[r2SCAN meta-GGA] Zr2NiAl3 (R-3m): largest atomic moment = 0.44 μB, magnetisation = 0.00 T, size of the spin polarisation at Fermi level = 0.00 %, lead of parallel spins over the best other order = -21 meV per magnetic atom
[r2SCAN meta-GGA] silver phosphide (AgP2) (P2_1/c, no. 14): lattice thermal conductivity along a at 300 K by the Boltzmann equation in r2SCAN = 1.14 W/(m K), lattice thermal conductivity along b at 300 K by the Boltzmann equation in r2SCAN = 1.10 W/(m K), lattice thermal conductivity along c at 300 K by the Boltzmann equation in r2SCAN = 1.57 W/(m K), free path beyond which half of the heat is carried at 300 K by the Boltzmann equation in r2SCAN = 17.1 nm, mean lattice thermal conductivity with one isotope of each element at 300 K by the Boltzmann equation in r2SCAN = 1.21 W/(m K), share of the heat-carrying phonons' scattering that is by four-phonon collisions at 300 K by the Boltzmann equation in r2SCAN = 26.2 % [lab value: thermal conductivity 1.2 W/(m K) (polycrystal, 295 K, less the electrons' part, lattice part of the measured thermal conductivity)]
[Boltzmann equation in r2SCAN] GdTa7O19 (P-6c2): share of the lattice thermal conductivity that is tunnelling between modes at 300 K by the Boltzmann equation in r2SCAN = 30.00 %, mean width of the phonons, as a share of their frequency, at 300 K by the Boltzmann equation in r2SCAN = 5.00 %
[HSE06 hybrid DFT] Lu2Hf2O7 (C2/m): calculated band gap = 5.76 eV
[r2SCAN meta-GGA] La3B2N4 (Immm): plasma energy in r2SCAN = 2.46 eV, resistivity at 300 K of a square wire 8 nm wide in r2SCAN = 64.8 μΩ cm, phonon-limited resistivity at 77 K by Ziman's formula in r2SCAN = 3.51 μΩ cm, Drude lifetime of the electrons at 300 K in r2SCAN = 25.5 fs, rise of the phonon-limited resistivity with temperature at 300 K in r2SCAN = 0.432 % per K, ratio of the highest to the lowest resistivity by direction = 3.26
[HSE06 hybrid DFT] barium lutetium oxide (BaLu2O4) (Cmcm, no. 63): lattice thermal conductivity along a at 300 K by the Boltzmann equation in HSE06 = 9.25 W/(m K), lattice thermal conductivity along b at 300 K by the Boltzmann equation in HSE06 = 5.95 W/(m K), lattice thermal conductivity along c at 300 K by the Boltzmann equation in HSE06 = 5.63 W/(m K), free path beyond which half of the heat is carried at 300 K by the Boltzmann equation in HSE06 = 25.0 nm, mean lattice thermal conductivity with one isotope of each element at 300 K by the Boltzmann equation in HSE06 = 6.96 W/(m K), share of the heat-carrying phonons' scattering that is by four-phonon collisions at 300 K by the Boltzmann equation in HSE06 = 6.9 %
[PBEsol with the coupling to phonons] rock-salt YSe (Fm-3m): Sommerfeld coefficient γ = 4.07 mJ/(mol K²)
[r2SCAN meta-GGA] Sr2CaWO6 (P21/c), (10-1) surface: surface energy = 1.19 J/m²
[r2SCAN, static, by perturbation theory] mercury cadmium zinc sulfide (Hg2CdZnS4) (I-42m, no. 121): largest static d for like polarisations = 51.01 pm/V, powder-averaged static d = 37.34 pm/V
[r2SCAN meta-GGA] intermetallic PtAg3 (Pmmm, no. 47): shear modulus = 37 GPa, Young's modulus = 102 GPa
[r2SCAN meta-GGA] intermetallic YMgGa (P-62m, no. 189): bulk modulus = 64 GPa
[r2SCAN+U] magnesium vanadium oxide (Mg2V3O8) (P6_3mc, no. 186): shear modulus = 69 GPa, Young's modulus = 181 GPa